At the HSE level, Na2NiO2 (I4/mmm) shows a calculated minimum direct band gap of 3.46 eV.
According to r2SCAN+rVV10, Tl2TiB2O6 (No. 148) has a magnetic moment of 0.00 Bohr magnetons per atom.
According to r2SCAN+U, Fe4Rb13O17 (No. 1) has a cell volume per atom of 20.5 Å³/atom.
At the HSE level, IrCaBaH5 (No. 99) shows a calculated band gap of 0.95 eV.
According to r²SCAN, ZnGeO3 ilmenite has a cell volume per atom of 9.9 Å³/atom.
According to r2SCAN+U, NiCdF4 (No. 14) has a site magnetic moment (max.) of 1.75 μB, a saturation magnetisation μ_0M_s of 0.00 T and a ferromagnetic stabilization energy relative to the lowest competing magnetic order of -15 meV per magnetic atom.
According to r2SCAN+U, MnLi2F4 (No. 139) has a crystallographic density D_x of 3.20 g cm⁻³ and a decomposition energy (negative if stable) of 83 meV per atom.
According to r2SCAN+U, VFeSiO4 (No. 15) has a crystallographic density D_x of 4.72 g cm⁻³ and a decomposition energy (negative if stable) of 56 meV per atom.
At the r²SCAN level, CsAgCl2 (Pmmm) shows a calculated band gap of 2.34 eV. Experiment gives CsAgCl2 (Cmcm) an optical gap of 4.38 eV (powder, indirect, microcrystals grown with NaCl additive (Na/Ag = 0.5), Tauc plot).
According to r²SCAN, NiAs-type MoN has a cell volume per atom of 10.0 Å³/atom. Experimentally, MoN (P63mc) has a volume of 10.01 Å³/atom (diffraction).
At the r²SCAN level, TlYLi (No. 194) shows a shear elastic modulus of 37.4 GPa and a modulus of elasticity in tension of 90 GPa.
At the GGA-PBE level, LaReSi (P4/nmm) (no spin) shows a cell volume per atom of 21.6 Å³/atom.
According to r2SCAN, on the structure from HSE06, of the electrons alone, at long wavelengths, ZnCu2B2S5 (No. 1) has a r2SCAN refractive index of 2.704 and a r2SCAN birefringence of 0.092.
According to HSE, MgSiF6 (No. 149) has a calculated minimum direct band gap of 10.41 eV, a crystallographic density D_x of 3.31 g cm⁻³ and a decomposition energy (negative if stable) of 48 meV per atom.
According to r²SCAN, alpha-Nb2C (No. 62) has a ΔE_f of -0.59 eV/atom. Measurements on Nb2C (phase not stated) find a formation enthalpy of -45.4 kcal/mol, or -0.656 eV/atom (298 K).
According to GGA-PBE, ReMn2B6 (Cmcm) has a cell volume per atom of 8.2 Å³/atom.